{"compound": "orthorhombic AlB3N3P", "space_group": "Pmm2", "method": "PBE+D3(BJ)", "orientationally averaged effective hole mass (harmonic average) [m_0]": 0.786}
{"compound": "A15 trichromium silicide", "lab value": "volume = 11.81 Å³/atom (diffraction)", "method": "r²SCAN", "mean atomic volume [Å3/atom]": 11.2}
{"compound": "orthorhombic TiCuAl2", "space_group": "Imm2", "system": "+3% uniaxial deformation along [010]", "method": "PBEsol", "density of electronic states g(E) within roughly 0.2 eV on either side of the Fermi level [states/eV per atom]": 0.839, "average Fermi velocity [10⁵ m/s]": 3.513, "strain energy per atom [meV/atom]": 7.772, "tension-positive uniaxial stress [GPa]": 5.565}
{"compound": "hexagonal diplatinum silicide", "space_group": "P63/mmc", "system": "at 3 gigapascals", "method": "PBEsol", "density of electronic states g(E) within roughly 0.2 eV on either side of the Fermi level [states/eV per atom]": 0.424}